Q: What does DFT (PBE) give for CsLu2F7 [Cmmm]?
A: The net magnetic moment μ is 0.00 μ_B/atom.

Task: estimate the HSE06 hybrid DFT result for triclinic ZnCu2B2S5 [P1].
Answer: net magnetic moment μ 0.00 μ_B/atom

Q: What does r2SCAN+rVV10 give for monoclinic ReN2Cl3 [Cm]?
A: The net magnetic moment μ is 0.00 μ_B/atom.

Task: estimate the HSE06 hybrid DFT result for triclinic Be2HBO3F2 [P1].
Answer: net magnetic moment μ 0.00 μ_B/atom

Q: What does r2SCAN+rVV10 give for Pd2MnSn [Fm-3m]?
A: The net magnetic moment μ is 1.09 μ_B/atom.
In the lab, it shows a saturation moment per atom of 1.058 μB (saturation magnetisation).

Q: What does r2SCAN+rVV10 give for monoclinic SnBaS2 [P21/c]?
A: The net magnetic moment μ is 0.00 μ_B/atom.

Q: What does r2SCAN meta-GGA give for monoclinic AuKF4 [Cc]?
A: The net magnetic moment μ is 0.00 μ_B/atom.

Q: What does r2SCAN meta-GGA give for tetragonal Li2O [P4/n]?
A: The net magnetic moment μ is 0.00 μ_B/atom.

Task: estimate the LAK result for trigonal ZnMg2P2 [P3m1].
Answer: net magnetic moment μ 0.00 μ_B/atom

Q: What does r2SCANh give for tetragonal Bi2PtPdLa2 [I-42d]?
A: The net magnetic moment μ is 0.00 μ_B/atom.

Q: What does r2SCAN+rVV10 give for NaCd2InS4 [Cm]?
A: The net magnetic moment μ is 0.00 μ_B/atom.

Q: What does r2SCAN meta-GGA give for cubic TlLi2N [Fm-3m]?
A: The net magnetic moment μ is 0.00 μ_B/atom.

Q: What does r2SCANh give for LaBeZnH7 [Cm]?
A: The net magnetic moment μ is 0.00 μ_B/atom.

Task: estimate the DFT (PBE) result for hexagonal BeNaP [P63/mmc].
Answer: net magnetic moment μ 0.00 μ_B/atom

Task: estimate the r2SCAN+U result for monoclinic Mn3CsO6 [Cm].
Answer: net magnetic moment μ 0.00 μ_B/atom

Task: estimate the r2SCAN meta-GGA result for Lu6MnGe2 [P-62m].
Answer: net magnetic moment μ 0.02 μ_B/atom

Q: What does r2SCAN meta-GGA give for C15 Co2Y?
A: The net magnetic moment μ is 0.67 μ_B/atom.
In the lab, Co2Y (amorphous) shows a saturation moment per atom of 1.07 μB (approximate, moment per Co atom).

Q: What does r2SCAN meta-GGA give for EuRh2Sb [Cmcm] (remark: the magnetic order is undecided)?
A: The net magnetic moment μ is 0.00 μ_B/atom.

Task: estimate the r2SCAN meta-GGA result for monoclinic YLaO3 [Cm].
Answer: net magnetic moment μ 0.00 μ_B/atom

Task: estimate the DFT (PBE) result for CrSi2-type WAl2 [P6222].
Answer: net magnetic moment μ 0.00 μ_B/atom

Task: estimate the r2SCAN meta-GGA result for monoclinic Sr2GeTcO6 [P2/c].
Answer: net magnetic moment μ 0.00 μ_B/atom

Q: What does DFT (PBE) give for orthorhombic PdErGe [Pnma] (remark: 4f moments left out)?
A: The net magnetic moment μ is 0.00 μ_B/atom.

Task: estimate the r2SCAN+D4 result for tetragonal As8S16 [P4].
Answer: net magnetic moment μ 0.00 μ_B/atom

Task: estimate the rev-vdW-DF2 result for Ta2TeSe3 [R3m] (remark: the magnetic order is undecided).
Answer: net magnetic moment μ 0.04 μ_B/atom

Task: estimate the r2SCAN meta-GGA result for CsCu2Sc3Te6 [C2/m].
Answer: net magnetic moment μ 0.00 μ_B/atom

Q: What does DFT (PBEsol) give for tetragonal Fe2Tl7O2Cl8 [I4/mmm]?
A: The net magnetic moment μ is 0.00 μ_B/atom.

Q: What does DFT (PBE) give for orthorhombic MnUB4 [Cmmm]?
A: The net magnetic moment μ is 0.00 μ_B/atom.

Q: What does r2SCAN meta-GGA give for rhombohedral Fe4LaBa3O12 [R-3]?
A: The net magnetic moment μ is 0.00 μ_B/atom.

Q: What does DFT (PBE) give for orthorhombic ScCaCsTe3 [Cmcm]?
A: The net magnetic moment μ is 0.00 μ_B/atom.

Task: estimate the r2SCAN+rVV10 result for tetragonal Co2IBr5 [P41212].
Answer: net magnetic moment μ 0.00 μ_B/atom

Task: estimate the DFT (PBE) result for orthorhombic RhScSi2 [Pnma].
Answer: net magnetic moment μ 0.00 μ_B/atom

Q: What does r2SCAN meta-GGA give for SrMn3O4 [Pm-3m]?
A: The net magnetic moment μ is 0.00 μ_B/atom.